Simulation summary

We ran DFT-PBEsol on a N dopant on an O site (N_O) in Ba2YAuO6 [Fm-3m] (1 in 24) and found that its net spin moment of the cell is 1 μB and its largest spin moment on one atom is 0.602 μB.

We ran DFT-PBEsol on a Eu dopant on a Ga site (Eu_Ga) in alpha-GaN (1 in 18) and found that its lattice constant a is 3.218 Å, its lattice constant c is 5.228 Å, its mean distance from the doped site to its 4 nearest neighbours is 2.223 Å and its change in volume per atom is 3.080 %.

We ran r2SCAN+SOC on the (010) surface of HT-TiPtGe [Pnma] (5.8 Å film) (remark: doubtful: it includes the strain energy of another functional's geometry) and found that its surface energy is 2.05 J/m².

We ran DFT (LDA) on WTiO4 [I41md] (remark: doubtful: it includes the strain energy of another functional's geometry) and found that its energy of formation is -2.80 eV per atom.

We ran WC on Re substituting for Mn in V3CrMn [C2/c] (1 in 6) and found that its density of states within about 0.4 eV of the Fermi level is 0.794 states/eV per atom.

When a Ge dopant on an Al site (Ge_Al) (site 2 of 7) in WAl4 [Cm] (1 in 24) is calculated with optB88-vdW (remark: doubtful: it includes the strain energy of another functional's geometry), the substitution energy is 0.65 eV.

When undoped ZnSnO3 (R-3) is measured, the optical gap is 3.7 eV (at an unstated temperature, by optical absorption). When Ta substituting for Zn in ilmenite-type ZnSnO3 [R-3] (1 in 8) is calculated with optB88-vdW, the computed widest gap near the Fermi level is 1.024 eV and the computed gap between filled and empty levels is 0.000 eV.

We ran r2SCAN+D3(BJ) on a B dopant on a Se site (B_Se) in a sheet of Pd2Te2SeS (1 in 4) (remark: doubtful) and found that its work function is 6.26 eV.